DFT (r2SCAN) predicts that tetragonal GaRbO2 [I-42d] has an average volume per atom of 16.2 A^3/atom. DFT-PBE gives Ta2W5Ru [Fmmm] an average volume per atom of 16.3 A^3/atom. vdW-DF3-opt2 gives TlNbTe2 [R3m] an average volume per atom of 27.4 A^3/atom. DFT (r2SCAN) predicts that orthorhombic ScSiB3O8 [Pna21] has an average volume per atom of 8.9 A^3/atom. DFT (r2SCAN) gives tetragonal Rh2SrGe2 [I4/mmm] an average volume per atom of 19.1 A^3/atom. r2SCAN+rVV10 predicts that trigonal SnMg2Sb2 [P-3m1] has an average volume per atom of 28.1 A^3/atom. vdW-DF3-opt2 gives orthorhombic Ga9As7S2Cl2 [Cmc21] an average volume per atom of 24.0 A^3/atom. DFT (r2SCAN) gives tetragonal Ag2NaCl3 [I4/mmm] an average volume per atom of 21.5 A^3/atom. DFT (r2SCAN) gives LiCoSi [P4/nmm] an average volume per atom of 14.0 A^3/atom. DFT (r2SCAN) gives Sc2TaMoC4 [P63/mmc] an average volume per atom of 11.4 A^3/atom. r2SCANh gives orthorhombic Ge2AsP3 [Pnma] an average volume per atom of 23.3 A^3/atom. DFT (r2SCAN) predicts that rhombohedral Hf3La4O12 [R-3] has an average volume per atom of 13.7 A^3/atom. DFT (r2SCAN) gives orthorhombic Ni3O4 [Cmmm] an average volume per atom of 9.8 A^3/atom. DFT (r2SCAN) predicts that cubic CdLi2Ge [F-43m] has an average volume per atom of 16.7 A^3/atom. rev-vdW-DF2 predicts that tetragonal AcSbTe [I4/mmm] has an average volume per atom of 33.6 A^3/atom. DFT (r2SCAN) predicts that tetragonal U2SrNaN5 [P4/mmm] has an average volume per atom of 15.5 A^3/atom. DFT (r2SCAN) gives tetragonal CuLaPO [P4/nmm] an average volume per atom of 17.1 A^3/atom. DFT (r2SCAN) gives monoclinic Nb3ErC4 [P2/c] an average volume per atom of 12.0 A^3/atom. r2SCAN+rVV10 gives ZnAlSbTe [Cc] an average volume per atom of 28.7 A^3/atom. DFT (r2SCAN) gives BiTaO2F4 [Pnma] an average volume per atom of 14.1 A^3/atom. DFT (r2SCAN) gives LiCa3Al8 [P-4m2] an average volume per atom of 20.6 A^3/atom. DFT-PBE predicts that trigonal BeYBr [P-3m1] has an average volume per atom of 25.5 A^3/atom. DFT (r2SCAN) gives tetragonal Hg2BaF6 [I4/mmm] an average volume per atom of 15.9 A^3/atom. DFT-PBEsol gives hexagonal InRhCe [P-62m] an average volume per atom of 21.1 A^3/atom. DFT (r2SCAN) gives Sr4CoTaO8 [Cmmm] an average volume per atom of 13.4 A^3/atom. r2SCAN+rVV10 gives hexagonal HgSrC4 [P6/mmm] an average volume per atom of 15.6 A^3/atom. vdW-DF-cx predicts that Pd3Al2 [I4/mmm] has an average volume per atom of 14.2 A^3/atom. Experimentally, BiSI (Pnma) has a volume of 29.62 Å³/atom (diffraction). r2SCAN+rVV10 gives demicheleite-(I) (bismuth sulfoiodide) an average volume per atom of 31.8 A^3/atom. DFT (r2SCAN) gives Sr2Au2GeSi [P-6m2] an average volume per atom of 25.0 A^3/atom. r2SCANh predicts that rhombohedral GaLaH6 [R-3] has an average volume per atom of 9.6 A^3/atom. DFT (r2SCAN) predicts that cubic Zr4H15 [I-43d] has an average volume per atom of 6.9 A^3/atom. r2SCAN+rVV10 predicts that delafossite Zn2Ag3SbO6 has an average volume per atom of 12.9 A^3/atom.